According to r2SCANh, PbZn16Ti7O32 in C2/m, no. 12 has a volume per atom of 10.9 Å³/atom.
According to DFT (LDA), Cu6Sn5 in C2/c has a volume per atom of 16.8 Å³/atom. In the lab, it shows a volume of 17.78 Å³/atom (diffraction).